Calculated properties

TaNb$_{2}$P$_{3}$ in C2/m, No. 12 | r2SCAN+rVV10 (remark: doubtful: it includes the strain energy of another functional's geometry) | formation energy per atom -0.67 eV atom⁻¹
CuNdO2 in I41/amd | PBE+D3(BJ)+U | net magnetic moment μ 0.74 Bohr magnetons per atom
VMn$_{4}$Si$_{2}$ in P4$_{2}$nm, No. 102 | PBE | net magnetic moment μ 0.00 Bohr magnetons per atom
K$_{2}$V$_{2}$Sb$_{2}$O$_{7}$ in P$\bar{3}$m1, No. 164 | PBE+U | formation energy per atom -2.09 eV atom⁻¹
niobium pentoxide in I4/mmm, No. 139 | HSE06@PBE | computed lowest direct bandgap 2.890 eV [observed: Nb2O5 (orthorhombic, Pbam): band gap 3.5 eV]
MnFe$_{2}$Ni$_{9}$ in P$\bar{3}$m1, No. 164, -0.75% uniaxial strain along [1-100] | SevenNet-0 (machine-learned potential) | volume 11.1 A^3/atom
ScAlN2 in P4/mmm, +1.6% biaxial strain in the (100) plane, other dimensions held | HSE06 | computed VBM–CBM gap 1.82 eV
h-BN in P63/mmc, +1.5% uniaxial strain along [1-100] | optB88-vdW | volume 9.1 A^3/atom [observed: unstrained BN (P63/mmc): volume 9.04 Å³/atom (diffraction)]
GaY$_{3}$N$_{4}$ in Pm, No. 6 | PBEsol | volume 15.6 A^3/atom
SrPbSn$_{2}$O$_{6}$ in I$\bar{4}$2m, No. 121, -1% uniaxial strain along [110] | PBE | hole conductivity effective mass (directional harmonic mean) 1.421 m_0 | E$_{strain}$ 0.871 meV atom⁻¹ | σ$_{uniaxial}$ (tensile > 0) -1.911 GPa
Li4CaCdGe2 in R-3m, -2% biaxial strain in the (0001) plane | PBEsol | density of states N(E) averaged over approximately E$_{F}$ ± 0.2 eV 0.248 states/eV per atom
lanthanum oxide in P$\bar{4}$m2, No. 115 | WC | computed lowest direct bandgap 2.230 eV [observed: La2O3 (C-form, Ia-3): optical gap 5.6 eV (film, onset of strong absorption, UV absorption edge)]
Nb3Sb in Pm-3n, -3.6% biaxial strain in the (001) plane | AM05 (remark: doubtful) | density of states N(E) averaged over approximately E$_{F}$ ± 0.2 eV 0.451 states/eV per atom
Al$_{2}$B$_{2}$N$_{3}$As in R3m, No. 160, at 3 GPa | PBE+D4 | density of states N(E) averaged over approximately E$_{F}$ ± 0.2 eV 0.094 states/eV per atom
Ga5AlP3As3 in Pmm2 | PET-OMat-S (machine-learned potential) | volume 22.2 A^3/atom
IrNiGeSi in P4mm, No. 99 | PBEsol | lowest optical-branch frequency at the BZ center (negative for an imaginary mode) 101.9 cm⁻¹